Computed values

When HfSnS$_{4}$ (Cmmm) is calculated with PBEsol, the density of states within about 0.2 eV of the Fermi level is 0.077 states/eV per atom.

We ran CHGNet 0.3.0 (machine-learned potential) on β-TaNO (P21/c) and found that its lowest optical phonon at the zone centre (negative if imaginary) is 93.39 cm⁻¹.

We ran PBE on Li$_{2}$PbSi (P6$_{3}$/mmc) (under 2 GPa) (remark: doubtful) and found that its density of states within about 0.2 eV of the Fermi level is 0.358 states/eV per atom.

When CdZnSeTe (P3m1) is calculated with GW (G0W0 from PBEsol), the calculated band gap is 1.25 eV.

When Eu2Mn15Ga2C3 (R-3m) is calculated with PBE+U, the formation energy is 0.02 eV per atom.

We ran PET-OMat-S+D3(BJ) (machine-learned potential) on a freestanding sheet of PtSSe and found that its mean in-plane Young's modulus of the sheet is 60.37 N/m.

When Ga$_{2}$NP (P3m1) is calculated with PBEsol, the formation energy is -0.24 eV per atom.

When Cd2SeTe (P-4m2) (-1.6% biaxial strain in the (001) plane) is calculated with PET-OMAD-S+D3(BJ) (machine-learned potential) (remark: without LO-TO splitting), the highest zone-center phonon frequency is 183 cm⁻¹.

We ran LDA on ordered ZnS$_{0.5}$Se$_{0.5}$ (P$\bar{4}$m2) and found that its calculated band gap is 1.44 eV.

When sarcopside-type Ni$_{3}$P$_{2}$O$_{8}$ (P2$_{1}$/c) (+3% axial strain along [010] at fixed cross-section) is calculated with LAK, the largest spin moment on one atom is 1.745 μB.

When TiTaCN (R3m) (under 4 GPa) is calculated with LDA, the calculated band gap is 0.00 eV.

We ran r2SCAN on zinc-blende InSb (F-43m) and found that its volume is 35.2 Å³ per atom. In the lab, it shows a volume of 34.12 Å³/atom (diffraction).

When rock-salt CdSe is calculated with PBEsol, the mean Fermi velocity is 4.424 10⁵ m/s, the shear modulus (Hill average) is 30.72 GPa, the Young's modulus (Hill average) is 80.72 GPa, the elastic constant C11 is 125.3 GPa, the elastic constant C12 is 45.76 GPa and the elastic constant C44 is 25.82 GPa. In the lab, CdSe (P63mc) shows a shear modulus of 15 GPa (polycrystal, 298 K) and a Young's modulus of 42 GPa.

We ran r2SCAN on Si$_{5}$C$_{3}$ (P$\bar{4}$3m) (under 2 GPa) and found that its calculated band gap is 0.00 eV.

When Pb2HfNbO6 (P4/mmm, #123) (-1% [001] uniaxial strain) is calculated with PBEsol, the energy relative to the unstrained cell is 1.334 meV/atom and the uniaxial stress, positive in tension is -2.895 GPa.

We ran LDA on InAlP2 (P3m1) and found that its elastic constant C33 is 159.3 GPa and its elastic constant C44 is 31.26 GPa.

We ran PBEsol on Cu$_{2}$InGaS$_{4}$ (I$\bar{4}$) and found that its volume is 19.5 Å³ per atom.

When monoclinic HfO$_{2}$ (+0.5% biaxial strain parallel to (010)) is calculated with PBEsol, the volume is 11.5 Å³ per atom. Experiment gives unstrained HfO2 (P21/c) a volume of 11.53 Å³/atom (diffraction).

We ran r2SCAN on SiZr$_{2}$GeO$_{8}$ (Pmm2) (under 1 GPa) and found that its calculated smallest direct gap is 2.202 eV.

When a freestanding sheet of Sn$_{2}$GeMgO$_{4}$ is calculated with r2SCAN (remark: without LO-TO splitting), the highest zone-center phonon frequency is 618 cm⁻¹.

We ran PBEsol on SrAg$_{2}$ZrSn$_{2}$ (R3m) (-1.6% biaxial strain parallel to (0001)) and found that its strain normal to the (0001) plane is 1.845 %.

We ran r2SCAN on ordered Ge$_{0.375}$Si$_{0.625}$ (Amm2) (uniaxial [010] strain of -1.6%) and found that its calculated smallest direct gap is 0.710 eV.

When B3 AlP (uniaxial [001] strain of +1.5%) is calculated with LDA, the volume is 20.3 Å³ per atom.

We ran PBEsol on PdPtGeSi (Pm) (under 10 GPa) and found that its lattice constant a is 5.584 Å, its lattice constant b is 3.507 Å, its lattice constant c is 5.959 Å, its density is 11.45 g/cm³, its mean distance to the nearest neighbour is 2.435 Å and its shortest distance from Ge to its first shell of neighbours is 2.455 Å.